Calculated properties

Task: estimate the HSE06 result for InAgSe$_2$O$_8$ (space group C2/m, no. 12).
Answer: computed smallest valence-to-conduction band gap at the same k-point 2.964 eV and directionally averaged hole effective mass (harmonic mean) 3.557 m_0

Task: estimate the PBEsol result for La$_2$SeSF$_2$ (space group Imm2, no. 44).
Answer: V/N 20 Å^3/atom

Q: What does MACE-MPA-0 (machine-learned potential) give for Zn$_2$SrP$_2$ (space group I4/mmm, no. 139) (remark: without LO-TO splitting)?
A: The top zone-centre optical mode is 274 cm^-1.
As measured, Zn2SrP2 (P-3m1) has a highest zone-centre phonon of 313 cm⁻¹ (film, Raman).

Q: What does HSE06 give for In5Ga2Sb3As4 (space group R3m)?
A: The computed band gap is 0.0 eV.

Q: What does PBEsol give for In$_4$SrBa$_3$N$_4$ (space group I4mm, no. 107)?
A: The polycrystalline longitudinal sound velocity is 3.832 km/s, the v$_t$ (polycrystal) is 2.095 km/s and the Debye temperature from elastic wave velocities is 246.7 K.

Task: estimate the PET-OMAD-S (machine-learned potential) result for AlIn$_2$La (space group P4/mmm, no. 123).
Answer: compression modulus 66 GPa

Task: estimate the PBEsol result for TiFeNiAl (space group F-43m) (+3% biaxial strain in the (001) plane) (remark: without LO-TO splitting).
Answer: top zone-centre optical mode 367 cm^-1

Task: estimate the PBEsol result for Nb2Pt3 (space group I4/mmm).
Answer: heat of formation -0.6 eV atom⁻¹

Task: estimate the r²SCAN+D3(BJ)-ATM result for ordered CdSe$_{0.2}$Te$_{0.8}$ (space group R3m, no. 160).
Answer: V/N 33 Å^3/atom

Task: estimate the PBEsol result for Zn$_4$HgCdTe$_6$ (space group P3m1, no. 156).
Answer: elastic modulus C$_{13}$ 28.03 GPa, elastic modulus C$_{33}$ 91.79 GPa, elastic modulus C$_{44}$ 15.63 GPa, ν$_H$ 0.319, polycrystalline longitudinal sound velocity 3.404 km/s and v$_t$ (polycrystal) 1.755 km/s

Q: What does r²SCAN+D3(BJ)-ATM give for AlScO$_3$ (space group P2$_1$/m, no. 11) ((100)-plane biaxial strain: +3%)?
A: The V/N is 12 Å^3/atom.
Experiment gives unstrained AlScO3 (Pnma) a volume of 9.30 Å³/atom (diffraction).

Task: estimate the PBEsol result for Ba2Mg2P2O (space group I4/mmm).
Answer: V/N 22 Å^3/atom

Task: estimate the r2SCAN result for ordered Sn$_{0.2}$Si$_{0.3}$Ge$_{0.5}$ (space group R3m, no. 160).
Answer: heat of formation 0.1 eV atom⁻¹

Q: What does MS-PBEl give for Zn$_2$CdMg$_2$Te$_5$ (space group I$\bar{4}$m2, no. 119)?
A: The computed smallest valence-to-conduction band gap at the same k-point is 1.614 eV.

Task: estimate the PBEsol result for AuCd-type PtNb (uniaxial strain ∥ [001]: -1.6%).
Answer: lowest optical phonon frequency at Γ (imaginary shown as negative) 84.43 cm^-1

Task: estimate the optB86b-vdW result for AlBNP (space group Pmm2, no. 25) (uniaxial strain ∥ [001]: -2.4%).
Answer: N(E) within ~0.2 eV of E$_F$ 0.155 states/eV per atom and ⟨v$_F$⟩ 8.859 10⁵ m/s